First-principles data

Q: What does DFT-r2SCAN give for intermetallic Ru2HfAl [Fm-3m]?
A: The signed spin polarisation of the current (majority +, minority −) is 0.00 %, the minimum directional plasma frequency is 4.77 eV, the largest principal plasma frequency is 4.77 eV, the resistivity–mean free path product is 8.8 10⁻¹⁶ Ω m², the product of bulk resistivity and mean free path along the most favourable axis is 8.8 10⁻¹⁶ Ω m² and the resistivity–mean free path product along the least favorable axis is 8.8 10⁻¹⁶ Ω m².

Q: What does DFT-r2SCAN give for W2NiRu [P4/mmm]?
A: The calculated density is 15.77 g/cm³, the ΔE vs. competing phases is 70 meV per atom, the atomization energy per atom is 6.69 eV per atom and the D(E_F) is 0.56 per eV per atom.

Q: What does DFT-r2SCAN give for the strontium ruthenium hydride Sr5Ru3H16 [R3m]?
A: The calculated density is 4.37 g/cm³, the ΔE vs. competing phases is 32 meV per atom and the atomization energy per atom is 3.34 eV per atom.

Task: estimate the r2SCAN+rVV10 result for the lithium magnesium aluminum telluride Li2MgAl4Te8 [P-4].
Answer: bulk elastic modulus 31 GPa

Q: What does DFT-HSE06 give for the tantalum tungsten molybdenum oxide Ta2WMo2O14 [P1]?
A: The calculated lowest direct bandgap is 3.95 eV and the calculated band gap in the presence of spin-orbit coupling is 3.82 eV.

Q: What does a hybrid's calculation of manganese's light (HSE06 ΔSCF on r2SCAN+U's structure, scaled to measurement) give for CaLaScHfO6 [Pc]?
A: The E_em(Mn²⁺) is 2.13 eV.

Task: estimate the DFT-r2SCAN result for BiSc(BO3)2(01-12) surface [R-3].
Answer: surface energy γ 0.79 J m⁻²

Task: estimate the DFT-r2SCAN result for neutral V_O in Ag3PO4 [P-43n] (O-rich conditions).
Answer: E_f 3.29 eV

Task: estimate the DFT-r2SCAN result for the platinum aluminum oxide PtAlO4 [Cmmm].
Answer: calculated density 8.00 g/cm³, ΔE vs. competing phases 39 meV per atom, atomization energy per atom 5.09 eV per atom and D(E_F) 0.41 per eV per atom

Task: estimate the DFT-r2SCAN result for the strontium aluminum thorium oxide SrAl2ThO6 [P4/mmm].
Answer: formation enthalpy -3.54 eV per atom

Q: What does r2SCAN+U give for the rhodium tantalum vanadium oxide RhTaVO6 [P4_2nm]?
A: The maximum local magnetic moment is 0.85 μB, the magnetization is 0.00 T and the energy by which FM order is favored over the best competing order is -7 meV per magnetic atom.

Q: What does r2SCAN+rVV10 give for the rubidium sodium copper oxide Rb4NaCuO3 [Immm]?
A: The formation enthalpy is -1.14 eV per atom.

Task: estimate the r2SCAN+rVV10 result for Si2O3Cl2 [C2].
Answer: calculated density 2.16 g/cm³, ΔE vs. competing phases 30 meV per atom and atomization energy per atom 5.44 eV per atom

Q: What does DFT-r2SCAN give for intermetallic Ta5Os8Ir27 [P-6m2]?
A: The modulus of elasticity in shear is 218 GPa and the modulus of elasticity is 545 GPa.

Q: What does r2SCAN+rVV10 give for ordered HfPtSn0.5Ge0.5 [Pmn2_1]?
A: The total magnetic moment per atom is 0.00 Bohr magnetons per atom.

Q: What does r2SCAN+U give for the cesium iron oxide Cs2FeO4 [Pnma] (remark: the magnetic order is undecided)?
A: The total magnetic moment per atom is 0.29 Bohr magnetons per atom.